Computed values

Calculations on CaMgW2Se8 (space group I-4, #82) with GGA-PBEsol yield a crystallographic density Dx of 5.638 g/cm3, a mean NN distance of 2.416 Å, an a of 6.162 Å, a c lattice constant of 16.50 Å and a mean first-shell distance at the Se site of 2.328 Å.
With DFT-LDA, we obtain for W3MoSe2Te6 (space group Pm, #6) a calculated band gap Eg of 0.00 eV.
With GGA-PBEsol, we obtain for rutile WO2 (space group P42/mnm) (at 2.5 GPa) an atomic volume of 10.9 Å³ per atom. In the lab, WO2 (P21/c) at ambient pressure shows a volume of 11.09 Å³/atom (diffraction).
Calculations on ordered Ga0.5Al0.5N (space group Cm, #8) (-3.6% biaxial strain parallel to (100)) with GGA-PBE yield a harmonic average of the effective mass of holes over crystal directions of 0.654 m0, a strain-induced change in total energy of 41.42 meV per atom and an average of the two in-plane principal stresses (tension taken as positive) of -17.40 GPa.
Calculations on silica (SiO2) (space group P1, #1) (+0.5% biaxial strain parallel to (001)) with GGA-PBEsol yield an atomic volume of 17.5 Å³ per atom. In the lab, unstrained SiO2 (P1) shows a volume of 14.74 Å³/atom (diffraction).
With HSE06@PBE, we obtain for ordered Hf0.5Zr0.5Se2 (space group Pc, #7) ((010)-plane biaxial strain: +2%, cell clamped out of plane) a calculated smallest direct gap of 1.982 eV.
With MACE-MPA-0 (machine-learned potential), we obtain for Na4PtO4 (space group I4/m) (remark: without LO-TO splitting) a highest phonon wavenumber at q = 0 (without LO–TO splitting) of 589 1/cm.
Calculations on ordered Hf0.75Ti0.25O2 (space group P-43m, #215) with GGA-PBEsol yield an electron effective mass of 2.07 m0.
With PET-MAD-S 1.6 (machine-learned potential), we obtain for Cu2HgSiS4 (space group I-4) a Hill-averaged shear modulus GH of 25.48 GPa, a VRH Young's modulus of 68.55 GPa, an elastic stiffness constant C11 of 95.43 GPa, an elastic stiffness constant C12 of 60.91 GPa, an elastic stiffness constant C13 of 64.06 GPa and an elastic stiffness constant C33 of 96.07 GPa.
With PBE+D3(BJ), we obtain for CuScAsCl (space group R3m) an electronic density of states near the Fermi level (within about 0.2 eV) of 0.666 states/eV per atom, an average Fermi velocity of 2.910 10⁵ m/s, a spin polarisation near the Fermi level of 19.44 % and a largest atomic spin magnetic moment of 0.255 Bohr magnetons.
With MACE-MPA-0 (machine-learned potential), we obtain for ordered Sn0.5Si0.5C (space group P3m1, #156) a Hill-averaged shear modulus GH of 83.46 GPa, a VRH Young's modulus of 213.6 GPa, an elastic stiffness constant C11 of 275.7 GPa, an elastic stiffness constant C12 of 102.5 GPa, an elastic stiffness constant C13 of 87.31 GPa and an elastic stiffness constant C33 of 352.7 GPa.
Calculations on a sheet of NbMoS4 (+0.75% uniaxial strain in its plane, at right angles to a shortest lattice vector) with GGA-PBEsol yield a lateral strain ε_lat (in-plane) of -0.192 %.
Calculations on NiCoSi2 (space group P4/mmm) with GGA-PBE yield a crystallographic density Dx of 6.542 g/cm3, a mean NN distance of 2.420 Å, an a of 2.800 Å, a c lattice constant of 5.625 Å and an average distance from the Ni site to its 14 nearest neighbors of 2.600 Å.
Calculations on VAu4Zn9 (space group C2/m, #12) with GGA-PBE yield an atomic volume of 16.3 Å³ per atom.
With GGA-PBEsol, we obtain for TaVO5 (space group Pm, #6) (keeping the TaNbO5 lattice) a mean NN distance of 1.860 Å and an average distance from the V site to its 6 nearest neighbors of 1.979 Å.
With SevenNet-0 (machine-learned potential), we obtain for Pt2Co2GeSi3 (space group Pm) a formation enthalpy of -0.58 eV/atom.